| Crystal | Symmetry | Case | Functional | Remark | Result | measured |
|---|---|---|---|---|---|---|
| Cs2NaCrF6 | R-3m, #166 | (0001) face, terminated by half a layer of Na over CsF3, from the bulk band edges | r²SCAN+U | - | CBM depth below vacuum -0.33 eV | - |
| CeHBr2 | R3m, #160 | - | HSE06 | - | calculated monolayer band gap 4.18 eV | - |
| SrV3O7 | Pmmn | (101) surface, ending in O (out of VO) over 2 O, Sr, V (out of VO) and 2 O, from the bulk band edges | r²SCAN+U | - | CBM depth below vacuum 3.22 eV | - |
| Zn4P6N12S | I-43m, #217 | S self-interstitial (S_i), atomic chemical potentials pinned by the products of host decomposition | r²SCAN with HSE06 band edges | - | defect formation energy with EF halfway between the VBM and CBM 3.10 eV | - |
| monoclinic HfO2 | - | C at the O position (CO) | HSE06 | the host may rearrange around C_O(+6); C_O(+6) may not be converged | ε(+4/+6) − Ev 2.06 eV; Ec − ε(+4/+6) 3.62 eV | - |
| Y(NO3)3 | P21/c, #14 | (1 0 0) face, terminated by O over O and N | r²SCAN+rVV10 | - | O surface-atom displacement along the outward normal, referenced to the slab center -0.02 Å | - |
| GeO2 | P42/mnm, #136 | interstitial Al (Al_i) diffusion, rutile, q=+3 | r2SCAN | - | migration energy along [0 0 1] 0.55 eV; activation barrier for 3D migration (upper bound) 1.64 eV | - |
| orthorhombic Cu2GeSe3 | Imm2, #44 | - | r2SCAN | - | average volume per atom 21.6 A^3/atom | Cu2GeSe3 (Cc): volume 21.48 Å³/atom (293 K, diffraction) |
| YAsP4 | P21/m, #11 | (0 1 0) face, terminated by half a layer of YAs over P, from the bulk band edges | r2SCAN | - | valence band maximum below the vacuum level 5.06 eV | - |
| TlPO4 | Cmcm, #63 | neutral vacancy on the O sublattice (VO), Wyckoff position 8f (0, 0.26, 0.07), in the O-rich limit | r2SCAN | - | defect formation enthalpy ΔHf 3.20 eV | - |
| Ag2TeO3 | P21/c, #14 | (0 1 0) face, terminated by O over Ag | r2SCAN | - | O surface-atom displacement along the outward normal, referenced to the slab center -0.16 Å | - |
| θ-Al2O3 | C2/m | Mg on Al's site | HSE06 | - | net spin magnetic moment ms at defect charge +1 2 μB; net spin magnetic moment ms at defect charge 0 1 μB; net spin magnetic moment ms at defect charge -1 0 μB | - |
| Y3NbO7 | P-1, #2 | (2 1 0) face, terminated by 2 O over O, O, 2 O and O, from the bulk band edges | r2SCAN | - | valence band maximum below the vacuum level 6.51 eV | - |
| Cs2ReO3Cl3 | Pnma, #62 | (1 0 0) face, terminated by Cs over O, from the bulk band edges | HSE06 | - | valence band maximum below the vacuum level 6.87 eV | - |
| Ga(IO3)3 | P63, #173 | vacancy on the Ga sublattice (VGa), atomic chemical potentials pinned by the products of host decomposition | r²SCAN with HSE06 band edges | further charges may be stable | defect formation energy with EF halfway between the VBM and CBM 2.67 eV | - |
| Sr3Ni2O6 | R-3c, #167 | (11-20) face, terminated by 2 Sr over 2 O | r²SCAN+U | - | calculated surface bandgap Eg 1.37 eV | - |